Calculated properties

SrRuIrSi2 (I-4m2) | DFT-r2SCAN | volume: 18.1 Å³/atom
Pt3Pd (I4/mmm), +1.5% biaxial strain in the (001) plane | r2SCAN+SOC | volume: 15.3 Å³/atom
Cd2Pb3S3Se2 (Imm2) | HSEsol | volume: 31.8 Å³/atom
In2AlSbAs2 (Cm) | DFT-HSE06 | volume: 28.5 Å³/atom
Mg2CdHgS2Se2 (Pmm2), biaxial ε∥ = -1.5%, (010) plane | PET-MAD-S 1.6 (machine-learned potential) | volume: 25.5 Å³/atom
In8P3As4Sb (Pm) | optB88-vdW | volume: 29.6 Å³/atom
RbKO2 (C2/c), uniaxial strain ε = +2.25% along [001] | DFT-r2SCAN | volume: 20.6 Å³/atom
MgLuYAl (F-43m) | MS1 | volume: 23.8 Å³/atom
VRh3 (R-3m) | DFT-r2SCAN | volume: 13.4 Å³/atom; vs experiment: VRh3 (Pm-3m): volume = 13.66 Å³/atom (diffraction)
Zn3BeN2O (P4/mmm) | DFT-r2SCAN | volume: 10.1 Å³/atom
SnGe (P-6m2), -1.5% uniaxial strain along [0001] | DFT (LDA) | volume: 26.9 Å³/atom
NaBiHf2O6 (Imm2), uniaxial strain ε = +1% along [001] | MACE-MPA-0 (machine-learned potential) | volume: 13.5 Å³/atom